## D019 Fe3Sn, AFM stacking of FM (0001) layers
LAK results
net magnetization: 0.00 μB per atom
experiment: Fe3Sn (P63/mmc): saturation moment per atom = 1.7 μB (single crystal, 2 K, SQUID magnetometry)

## L10 NiFe in P4/mmm
WC results
net magnetization: 1.57 μB per atom
experiment: NiFe (alloy, Fm-3m): saturation moment per atom = 1.64 μB (magnetic induction)

## tetragonal Mn2Sb
PW91 results
remark: not the ground state
net magnetization: 1.82 μB per atom
experiment: saturation moment per atom = 0.627 μB (tetragonal)

## Fe2PdNiB2 in Cm, sheared by +6.75% between the [100] and [010] axes
DFT (PBEsol) results
net magnetization: 0.71 μB per atom

## Ni3Fe in I4/mmm
DFT (r2SCAN) results
net magnetization: 1.24 μB per atom
experiment: Ni3Fe (Cu3Au type, Pm-3m): saturation moment per atom = 1.2 μB (0 K, ordered state)

## EuZnAs in P2_13
PBE+U results
net magnetization: 2.49 μB per atom

## RuTiO4 in Cmmm, with the lattice vectors of ZrTiO4
DFT (PBEsol) results
net magnetization: 0.07 μB per atom

## FeNiB2 in Amm2
DFT (PBE) results
net magnetization: 0.25 μB per atom

## ordered MnP0.5As0.5 in Pmn2_1, +3% biaxial (001) strain at constant perpendicular cell length
DFT (PBE) results
net magnetization: 0.85 μB per atom

## mu-Nb6Fe7 in R-3m, -1% biaxial strain in the (0001) plane
DFT (PBE) results
net magnetization: 0.62 μB per atom

## LaBiFe2O6 in R32, (0001)-plane biaxial strain: -2.4%
DFT (r2SCAN) results
net magnetization: 0.79 μB per atom

## BiFeO3 in R3c, at 5 GPa
AM05 results
net magnetization: 0.00 μB per atom
experiment: BiFeO3 (perovskite): saturation moment per atom = 0.01 μB (in a saturating field, 5 K, weak ferromagnetism of canted antiferromagnet, epitaxial film, SQUID magnetometry)

## VMn2Tl in Fm-3m
DFT (r2SCAN) results
remark: doubtful
net magnetization: 1.24 μB per atom

## ordered CrP0.5Sb0.5 in P-6m2, with the lattice vectors of Cr2PAs
DFT (PBE) results
net magnetization: 0.94 μB per atom

## Sr2TiCoO6 in P4/mmm
DFT (PBE) results
net magnetization: 0.14 μB per atom

## pyrochlore Gd2Mo2O7
DFT (PBEsol) results
net magnetization: 1.64 μB per atom
experiment: saturation moment per atom = 1.436 μB (cubic pyrochlore, powder, 2.5 K, magnetisation)